* wolframite-type FeWO4, -1.6% uniaxial strain along [001]: DFT (PBE) cell length a 4.747 angstrom, unit-cell edge length b 5.772 angstrom, cell length c 4.910 angstrom, volumetric mass density 7.497 g/cm3, average nearest-neighbour interatomic distance 1.904 angstrom, minimum first-shell coordination distance d_min of O 1.827 angstrom; vs experimental value: FeWO4 (P2/c): a = 4.742, b = 5.716, c = 4.971 Å (single crystal, 300 K, single-crystal XRD, on the paper's own axes); unstrained FeWO4 (P2/c): density = 7.5 g/cm³
* Hg2STe (#160): DFT (PBEsol) cell length a 4.384 angstrom, cell length c 21.59 angstrom, volumetric mass density 7.775 g/cm3, average nearest-neighbour interatomic distance 2.615 angstrom
* Rb2HgF4 (#139): r2SCAN meta-GGA cell length a 4.589 angstrom, cell length c 13.76 angstrom, volumetric mass density 5.128 g/cm3, average nearest-neighbour interatomic distance 2.391 angstrom, minimum first-shell coordination distance d_min of Hg 2.255 angstrom, longest Hg bond length in the first coordination shell 2.294 angstrom; vs experimental value: a = 4.556 Å (single crystal, single-crystal diffraction)
* GeBiGa3Te7 (#156): r2SCAN+rVV10 cell length a 4.100 angstrom, cell length c 23.62 angstrom, volumetric mass density 6.683 g/cm3, average nearest-neighbour interatomic distance 2.839 angstrom, minimum first-shell coordination distance d_min of Ga 2.717 angstrom, longest Ga bond length in the first coordination shell 3.058 angstrom
* GaAlN2 (P3m1), +2% uniaxial strain along [0001]: DFT (PBEsol) cell length a 3.135 angstrom, cell length c 10.38 angstrom, volumetric mass density 4.685 g/cm3, average nearest-neighbour interatomic distance 1.921 angstrom, minimum first-shell coordination distance d_min of Al 1.909 angstrom, longest Al bond length in the first coordination shell 1.918 angstrom
* ZrN (#194): DFT-LDA cell length a 3.148 angstrom, cell length c 5.413 angstrom, volumetric mass density 7.525 g/cm3, average nearest-neighbour interatomic distance 2.266 angstrom, minimum first-shell coordination distance d_min of Zr 2.266 angstrom, longest Zr bond length in the first coordination shell 2.266 angstrom; vs experimental value: ZrN (fcc, Fm-3m): density = 7.32 g/cm³
* Mo3SnS8 (P-6m2): r2SCAN+D3(BJ) cell length a 3.274 angstrom, cell length c 24.49 angstrom, volumetric mass density 4.843 g/cm3, average nearest-neighbour interatomic distance 2.446 angstrom
* CdMnCl4, isolated sheet, +2% uniaxial strain in its plane, at right angles to a shortest lattice vector: DFT (PBEsol) cell length a 3.692 angstrom, unit-cell edge length b 6.596 angstrom, average nearest-neighbour interatomic distance 2.543 angstrom, thickness between the outermost atoms 2.816 angstrom, minimum first-shell coordination distance d_min of Cd 2.605 angstrom, longest Cd bond length in the first coordination shell 2.653 angstrom
* AgCuCl2 (#156), at 4 GPa: DFT (PBE) cell length a 3.703 angstrom, cell length c 7.051 angstrom, volumetric mass density 4.806 g/cm3, average nearest-neighbour interatomic distance 2.306 angstrom, minimum first-shell coordination distance d_min of Cu 2.223 angstrom, longest Cu bond length in the first coordination shell 2.322 angstrom
* HfPtSi (#216): DFT (PBE) cell length a 6.107 angstrom, volumetric mass density 11.71 g/cm3, average nearest-neighbour interatomic distance 2.644 angstrom, minimum first-shell coordination distance d_min of Si 2.644 angstrom, longest Si bond length in the first coordination shell 2.644 angstrom
* SrH4O3 (Pmc21): PBE+D3(BJ) cell length a 3.675 angstrom, unit-cell edge length b 6.130 angstrom, cell length c 6.629 angstrom, volumetric mass density 3.106 g/cm3, average nearest-neighbour interatomic distance 1.196 angstrom, minimum first-shell coordination distance d_min of H 0.975 angstrom
* perovskite BaZrS3 (#62), -3% biaxial strain in the (010) plane: DFT (PBEsol) cell length a 6.870 angstrom, unit-cell edge length b 10.21 angstrom, cell length c 6.741 angstrom, volumetric mass density 4.564 g/cm3, average nearest-neighbour interatomic distance 2.619 angstrom, minimum first-shell coordination distance d_min of Ba 3.094 angstrom; vs experimental value: BaZrS3 (Pnma): a = 7.076, b = 9.991, c = 7.027 Å (single crystal, 296 K, single-crystal X-ray diffraction, on the paper's own axes)
* HfTi3Si4 (P21/m), +3% biaxial strain in the (001) plane: DFT (PBE) cell length a 6.847 angstrom, unit-cell edge length b 3.794 angstrom, cell length c 10.01 angstrom, volumetric mass density 5.547 g/cm3, average nearest-neighbour interatomic distance 2.537 angstrom, minimum first-shell coordination distance d_min of Si 2.418 angstrom
* V13Ni3 (#123): DFT (PBEsol) cell length a 5.787 angstrom, cell length c 5.919 angstrom, volumetric mass density 7.024 g/cm3, average nearest-neighbour interatomic distance 2.522 angstrom
* Zn6STe5 (#8), +1% biaxial strain in the (010) plane: DFT (PBE) cell length a 16.02 angstrom, unit-cell edge length b 4.245 angstrom, cell length c 10.28 angstrom, volumetric mass density 5.251 g/cm3, average nearest-neighbour interatomic distance 2.575 angstrom, minimum first-shell coordination distance d_min of Te 2.630 angstrom
* HfSiO4 (#69), +1.2% biaxial strain in the (100) plane: DFT (PBEsol) cell length a 5.494 angstrom, unit-cell edge length b 13.69 angstrom, cell length c 15.14 angstrom, volumetric mass density 3.156 g/cm3, average nearest-neighbour interatomic distance 1.726 angstrom, minimum first-shell coordination distance d_min of Hf 1.910 angstrom; vs experimental value: unstrained HfSiO4 (hafnon, zircon type, I41/amd): density = 6.976 g/cm³ (from X-ray cell)